Computed values

- ZnMg5 (Pmma): DFT-HSE06 average volume per atom 22 Å^3/atom
- HgCu2SiO4 (Pmn2_1), -1.5% uniaxial strain along [010]: MACE-MPA-0 (machine-learned potential) average volume per atom 13 Å^3/atom
- Cr5B3 (I4/mcm), at 3 GPa: r2SCAN-L average volume per atom 9 Å^3/atom [experiment: Cr5B3 (I4/mcm) at ambient pressure: volume 9.18 Å³/atom (diffraction)]
- VNbO5 (P4/nmm), +1% uniaxial strain along [001]: PET-OMAD-S (machine-learned potential) average volume per atom 13 Å^3/atom
- NbSe2 (P63mc), +0.5% uniaxial strain along [11-20]: r2SCAN+D3(BJ) average volume per atom 22 Å^3/atom [experiment: unstrained NbSe2 (P-6m2): volume 22.24 Å³/atom (diffraction)]
- MgPb3Sn2S6 (P3m1): PET-OMat-S (machine-learned potential) average volume per atom 25 Å^3/atom
- Al5Cu2Ni2Rh (P4mm), -1% biaxial strain in the (001) plane: r2SCAN+SOC average volume per atom 12 Å^3/atom
- ordered TiAs0.125P0.375Sb0.5 (I4/mmm): DFT-r2SCAN average volume per atom 19 Å^3/atom
- Co8Ir (I4/mmm): SevenNet-0 (machine-learned potential) average volume per atom 11 Å^3/atom
- ScSe2 (Pmmn): DFT-r2SCAN average volume per atom 20 Å^3/atom
- LaFeSi (P4/nmm): DFT-PBEsol average volume per atom 19 Å^3/atom
- chalcopyrite zinc germanium diarsenide (I-42d): DFT-PBEsol average volume per atom 22 Å^3/atom [experiment: volume 22.40 Å³/atom (diffraction)]
- B20 MnSi (P213), at 5 GPa: SevenNet-0 (machine-learned potential) average volume per atom 11 Å^3/atom [experiment: MnSi (P213) at ambient pressure: volume 11.82 Å³/atom (diffraction)]
- ordered Mg0.25Cd0.75NbBi (Amm2): r2SCAN-L average volume per atom 23 Å^3/atom
- SiCoGe (Pnma), +1% uniaxial strain along [010]: PET-OMat-S (machine-learned potential) average volume per atom 15 Å^3/atom
- C6H14P4O4Te2 (P-1), +1.2% biaxial strain in the (001) plane: rVV10 average volume per atom 14 Å^3/atom
- HfZr3S8 (C2/m): rev-vdW-DF2 average volume per atom 22 Å^3/atom
- NbRb3SeTe3 (R3m): DFT-r2SCAN average volume per atom 42 Å^3/atom
- Fr2AsOF5 (I4mm), at 3 GPa: r2SCAN+D3(BJ) average volume per atom 19 Å^3/atom
- PbGe14Si (P3m1): DFT-PBEsol average volume per atom 24 Å^3/atom
- NiCo2Mo (P4/mmm): DFT-r2SCAN average volume per atom 11 Å^3/atom
- C10H8N6 (P21): r2SCAN+D3(BJ) average volume per atom 10 Å^3/atom [experiment: volume 10.59 Å³/atom (172 K, diffraction)]
- Mn2TiP2 (I4/mmm): DFT-r2SCAN average volume per atom 12 Å^3/atom
- VTiGe4 (F222): SevenNet-l3i5 (machine-learned potential) average volume per atom 16 Å^3/atom
- Pd2RhFe5 (I4/mmm): DFT-PBEsol average volume per atom 13 Å^3/atom
- Au3FeTi4 (P4/mmm), -0.75% biaxial strain in the (110) plane: DFT-PBEsol average volume per atom 15 Å^3/atom
- InPd3Mg4 (P4/mmm), +1.2% uniaxial strain along [001]: DFT-PBEsol average volume per atom 17 Å^3/atom
- NiCoCr4B4 (Pmmm): MACE-MPA-0 (machine-learned potential) average volume per atom 9 Å^3/atom
- Pb5Se3Te2 (C2/m), at 1.5 GPa: vdW-DF-C09 average volume per atom 30 Å^3/atom
- SnCuPd2 (Pmmn): DFT-r2SCAN average volume per atom 15 Å^3/atom
- CaB2Te4 (I4/m): DFT-PBEsol average volume per atom 27 Å^3/atom
- MgGa2SnN4 (Pmm2), -2.4% uniaxial strain along [010]: SevenNet-l3i5 (machine-learned potential) average volume per atom 13 Å^3/atom